Computed values

Sr3Ga3N5 in P-1, nitrogen-site phosphorus (P_{N}) (site 2 of 5), 1 of 20 replaced / hybrid DFT (HSE06) / calculated widest gap in the density of states around EF 2.471 eV / calculated HOMO-LUMO gap 2.471 eV
Bi2Sb2S3Se3, sheet / HISS / calculated widest gap in the density of states around EF 1.806 eV / calculated HOMO-LUMO gap 1.806 eV
CaFeTeO6 in P312, neutral oxygen self-interstitial (O_{i}), 27-atom supercell / DFT-PBEsol (remark: doubtful) / calculated widest gap in the density of states around EF 0.276 eV
In3GaAs3Sb in Pmm2, neutral indium vacancy (V_{In}) (next to 3 As and 1 Sb), 32-atom supercell / hybrid DFT (HSE06) / calculated widest gap in the density of states around EF 0.229 eV / calculated HOMO-LUMO gap 0.000 eV
ZrSn3S8 in P3m1 / SCAN+rVV10 / calculated widest gap in the density of states around EF 1.403 eV / calculated HOMO-LUMO gap 1.403 eV
Cd3HgS4 in P1 / DFT (LDA) / calculated widest gap in the density of states around EF 0.643 eV / calculated HOMO-LUMO gap 0.643 eV
Ga5Al2As3Sb4 in Imm2 / HISS / calculated widest gap in the density of states around EF 1.000 eV / calculated HOMO-LUMO gap 1.000 eV
InAl3P2Sb2 in Cmm2 / DFT-PBEsol / calculated widest gap in the density of states around EF 0.498 eV / calculated HOMO-LUMO gap 0.498 eV
thortveitite-type In2Si2O7, oxygen-site carbon (C_{O}) (site 3 of 3), 1 of 28 replaced / rev-vdW-DF2 (remark: doubtful) / calculated widest gap in the density of states around EF 1.044 eV
ScBi3Sb2Te9 in P3m1, Pb substituting for Bi (site 3 of 3), 1 in 9 / HSE06+D3(BJ) / calculated widest gap in the density of states around EF 0.421 eV / calculated HOMO-LUMO gap 0.000 eV
β-MgMoO4, molybdenum-site lead (Pb_{Mo}) (site 1 of 2), 1 of 4 replaced / DFT (LDA) / calculated widest gap in the density of states around EF 2.129 eV / calculated HOMO-LUMO gap 0.000 eV; vs experimental value: undoped MgMoO4 (C2/m): band gap = 4.97 eV (single crystal, optical absorption edge)
CsZnAs in P-6m2 / hybrid DFT (HSE06) / calculated widest gap in the density of states around EF 1.046 eV / calculated HOMO-LUMO gap 1.046 eV